Calculated properties

GGA-PBEsol predicts that Al3AsIn2P4 (R3m) (-0.8% equibiaxial strain in (0001)) has a cell volume per atom of 22.5 Å3/atom.

r²SCAN predicts that BiCa4ClSe2 (I4/mmm) has a cell volume per atom of 28.2 Å3/atom.

PET-OMAD-S (machine-learned potential) predicts that As2GeZn (Aem2) has a cell volume per atom of 22.5 Å3/atom. Experimentally, As2GeZn (I-42d) has a volume of 22.40 Å³/atom (diffraction).

GGA-PBEsol gives Al2Ta (P6_422) a cell volume per atom of 16.5 Å3/atom.

MACE-MPA-0 (machine-learned potential) predicts that CoGa8Lu2 (P4/mmm) has a cell volume per atom of 17.6 Å3/atom.

rVV10 predicts that Hf3Fe4Al (R-3m) has a cell volume per atom of 14.7 Å3/atom.

rVV10 predicts that C10H12N2O8S2 (P-1) (-2% equibiaxial strain in (001)) has a cell volume per atom of 10.1 Å3/atom. Experiment gives unstrained C10H12N2O8S2 (P-1) a volume of 10.53 Å³/atom (diffraction).

GGA-PBEsol predicts that TeTi2 (P6_3/mmc) has a cell volume per atom of 19.4 Å3/atom.

HSE predicts that delafossite CoO2Pd (R-3m) (-2% [0001] uniaxial strain) has a cell volume per atom of 10.1 Å3/atom.

GGA-PBEsol gives Bi4Pt4Ti3 (I-42m) (+1% equibiaxial strain in (100)) a cell volume per atom of 22.6 Å3/atom.

SevenNet-0 (machine-learned potential) gives Ag4Cd2GeS8Si (Pm) (-2% equibiaxial strain in (001)) a cell volume per atom of 23.0 Å3/atom.

optPBE-vdW predicts that BaO6Pb2Ti (P4mm) has a cell volume per atom of 15.3 Å3/atom.

PET-OMAD-S (machine-learned potential) gives Ag9Cu (P4/m) (-1.5% equibiaxial strain in (100)) a cell volume per atom of 15.9 Å3/atom.

rVV10 gives C6H15Cl3CuN2O (Pna2_1) (external pressure of 1.5 GPa) a cell volume per atom of 9.0 Å3/atom. As measured, C6H15Cl3CuN2O (Pna21) at ambient pressure has a volume of 9.76 Å³/atom (93 K, diffraction).

rVV10 gives F (R-3m) (at 6 GPa) (remark: doubtful: two programs disagree under rVV10) a cell volume per atom of 10.9 Å3/atom.

r²SCAN predicts that Ag5Cr (C2/m) has a cell volume per atom of 17.2 Å3/atom.